DFT results

In experiments on BP (adamantine, F-43m), the band gap is 2.0 eV (300 K). Calculations on wurtzite boron phosphide with HSE06 yield a theoretical band gap of 1.8 eV.
With PBEsol, we obtain for CuAlTi2O6 (R3, No. 146) (-1.5% biaxial strain in the (0001) plane) (remark: without LO-TO splitting) a highest zone-center phonon of 728 cm⁻¹.
With PBE, we obtain for ordered Nb0.5Ta0.5Al3 (C2/m, No. 12) a mean distance from the Nb site to its 12 nearest neighbours of 2.833 Å.
Calculations on Mg2ScNbO6 (P4/mmm, No. 123) with MACE-MPA-0 (machine-learned potential) yield a formation energy of -2.5 eV per atom.
Calculations on CaAl2PbO6 (P4/mmm, No. 123) (at 1.5 GPa) with r2SCAN yield a volume of 10 Å³ per atom.
Calculations on ordered Ge0.75Si0.25 (P-3m1, No. 164) (-1% biaxial strain in the (11-20) plane) with GFN1-xTB (tight binding) yield an energy relative to the unstrained cell of 1.952 meV/atom and a mean in-plane stress, positive in tension of -1.284 GPa.
With PBE, we obtain for a two-dimensional (2D) nanosheet of germanium selenide (+3% biaxial strain in its plane) a theoretical smallest direct gap of 1.134 eV.
As measured, LaNbO4 (monoclinic fergusonite, C2/c) at ambient pressure has a band gap of 4.35 eV (powder, UV-vis diffuse reflectance). Calculations on scheelite lanthanum niobate (at 5 GPa) with optB88-vdW yield a theoretical smallest direct gap of 4.232 eV.
As measured, In0.75Al0.25P (alloy, P63mc) has a band gap of 2.05 eV (nanostructure, 300 K, cathodoluminescence). Calculations on ordered In0.75Al0.25P (Pm, No. 6) with HSE06@PBE yield a theoretical smallest direct gap of 1.897 eV.
With LDA, we obtain for SnZnO2 (P4mm) (at 4.5 GPa) a hole mass (harmonic mean over directions) of 0.452 m_e.
With SevenNet-l3i5 (machine-learned potential), we obtain for TiCoSi4 (Amm2, No. 38) a lowest optical phonon at the zone centre (negative if imaginary) of 100.8 cm⁻¹.
In the lab, In0.8Ga0.2Sb (alloy, F-43m) shows a band gap of 0.23 eV (polycrystal, 300 K, electrical and optical). Calculations on ordered In0.8Ga0.2Sb (R3m, No. 160) with r2SCAN yield a theoretical band gap of 0.0 eV.
Experimentally, InF3 (R-3c) has a refractive index of 1.453 (at 589 nm, only one index listed). Calculations on InF3 (R-3c) with r2SCAN yield a lowest optical phonon at the zone centre (negative if imaginary) of 117.4 cm⁻¹, a mean electronic relative permittivity of 2.225, a long-wavelength refractive index (mean over directions) of 1.492 and a birefringence (extraordinary less ordinary index) of 0.016.
With PW91, we obtain for ordered Ta0.25Nb0.75 (Fm-3m, No. 225) (-1% biaxial strain in the (001) plane) a density of states within about 0.2 eV of the Fermi level of 1.442 states/eV per atom and a mean Fermi velocity of 5.341 10⁵ m/s.
When unstrained SiO2 (amorphous, fused silica) is measured, the band gap is 9.0 eV (298 K). Calculations on silica (P6222, No. 180) (-2% biaxial strain in the (0001) plane) with PBEsol yield a theoretical band gap of 5.6 eV.
Calculations on D03 Fe3Ga with PBEsol yield a theoretical band gap of 0.0 eV.
Calculations on ordered WS0.25Se1.75 (P3m1, No. 156) (+2.4% biaxial strain in the (0001) plane) with LDA yield an electron effective mass of 0.46 electron masses.
In the lab, unstrained LaAlO3 (perovskite, R-3c) shows a band gap of 5.6 eV. Calculations on cubic lanthanum aluminate (Pm-3m, No. 221) (-4.5% uniaxial strain along [111]) with HSE06 yield a theoretical smallest direct gap of 4.745 eV.
Calculations on YSiGeNbO8 (I-4m2) with LDA yield an elastic constant C13 of 145.1 GPa, an elastic constant C33 of 450.5 GPa, an elastic constant C44 of 89.63 GPa, a Poisson's ratio (Hill average) of 0.314, a longitudinal speed of sound in a polycrystal of 8.182 km/s and a transverse speed of sound in a polycrystal of 4.260 km/s.
With revPBE, we obtain for SrNbO2Se (P4/mmm) a density of states within about 0.2 eV of the Fermi level of 0.301 states/eV per atom.
With PBEsol, we obtain for WTiO4 (Cmmm, No. 65) a lattice constant a of 6.631 Å, a lattice constant b of 6.859 Å, a lattice constant c of 2.841 Å, a density of 7.601 g/cm³, a mean distance to the nearest neighbour of 1.971 Å and a shortest distance from Ti to its first shell of neighbours of 1.965 Å.
With PBE+U, we obtain for BaP2Cr2O8 (P1) a largest spin moment on one atom of 3.750 μB.
Calculations on ordered Cd0.5Zn0.5Se (P-3m1, No. 164) with LDA yield an electron effective mass of 0.10 electron masses.
Calculations on ZrCo6Ge3Si3 (P-6m2) (+1.6% biaxial strain in the (0001) plane) with r2SCAN yield an energy relative to the unstrained cell of 6.670 meV/atom and a mean in-plane stress, positive in tension of 5.358 GPa.
With HSE06@PBE, we obtain for ordered Ga0.5Al0.5N (P3m1, No. 156) (+1% biaxial strain in the (0001) plane) a theoretical band gap of 4.1 eV.
Experiment gives Al0.5Ga1.5O3 (alloy, monoclinic beta, C2/m) a band gap of 5.15 eV (film, XPS energy loss onset). With rVV10, we obtain for Ga3AlO6 (Cm) (at 9 GPa) a theoretical band gap of 3.0 eV.
With PBEsol, we obtain for ordered PtGe0.5Si0.5 (Pmc21, No. 26) (+1.6% uniaxial strain along [100], other dimensions held) a density of states within about 0.2 eV of the Fermi level of 0.236 states/eV per atom, an energy relative to the unstrained cell of 2.826 meV/atom and a uniaxial stress, positive in tension of 3.762 GPa.
Calculations on KNbWO6 (Imma, No. 74) with AM05 (remark: doubtful: it includes the strain energy of another functional's geometry) yield a formation energy of -2.4 eV per atom.
Calculations on CaMg2Al2 (Cm, No. 8) with PBE yield a mean distance from the Ca site to its 18 nearest neighbours of 3.683 Å.
With PET-OMat-S (machine-learned potential), we obtain for ZrPdAuIn (P4mm, No. 99) a formation energy of -0.5 eV per atom.
Calculations on Ca2ZrTiO6 (Amm2, No. 38) with rigid-ion Morse (force field) (remark: doubtful: it relaxed to a cell whose proportions differ from the given one's by over 8%) yield a volume of 13 Å³ per atom.
Calculations on hafnium tetraiodide (P2/c, No. 13) with PBE+D3(BJ) yield a mean distance from the I site to its first shell of neighbours of 2.858 Å.